We ran PBEsol on PtGeTe (Pca2_1, No. 29) and found that its volume is 20.4 Å³ per atom.

When Ca2YAgSe4 (P2/m, No. 10) is calculated with PET-OMAD-S (machine-learned potential), the volume is 24.2 Å³ per atom.

We ran PBEsol on Nb3Ag (Fm-3m, No. 225) and found that its volume is 17.3 Å³ per atom.

We ran PBEsol on MnGaAl (Amm2, No. 38) and found that its volume is 15.4 Å³ per atom.

When BaMg2P2O8 (P-3) is calculated with MACE-MPA-0+D3(BJ) (machine-learned potential), the volume is 15.5 Å³ per atom.

When NaO (C2/m) is calculated with PBEsol+D3, the volume is 13.3 Å³ per atom. In experiments on NaO (P-62m), the volume is 12.48 Å³/atom (diffraction).

We ran PET-OMat-S (machine-learned potential) on VW8Mo4 (R-3m, No. 166) and found that its volume is 15.8 Å³ per atom.

We ran r²SCAN+SOC on HfZr4Zn (P4/mmm, No. 123) and found that its volume is 21.6 Å³ per atom.

We ran PBEsol on Lu6IrTe2 (P-62m, No. 189) and found that its volume is 24.0 Å³ per atom.

We ran r²SCAN+D4 on Be2Mg4Te3Se2S (Cm) and found that its volume is 25.5 Å³ per atom.

We ran N12 on Zr6AlGaP (P-6, No. 174) and found that its volume is 19.6 Å³ per atom.

We ran r2SCAN on rutile magnesium fluoride (P4_2/mnm, No. 136) and found that its volume is 10.8 Å³ per atom. Measurements on MgF2 (P42/mnm) find a volume of 10.87 Å³/atom (diffraction).

When ordered Sr1.75Ca0.25Ni (P1, No. 1) is calculated with r2SCAN, the volume is 36.3 Å³ per atom.

When selenium trioxide (R-3c, No. 167) is calculated with SevenNet-l3i5 (machine-learned potential), the volume is 9.8 Å³ per atom. As measured, SeO3 (P-421c) has a volume of 15.32 Å³/atom (diffraction).

We ran r2SCAN on SrIrGe3 (I4mm, No. 107) and found that its volume is 20.2 Å³ per atom.

We ran PET-MAD-S 1.6 (machine-learned potential) on ordered Ga0.6Al0.4As (I-4m2, No. 119) and found that its volume is 22.9 Å³ per atom.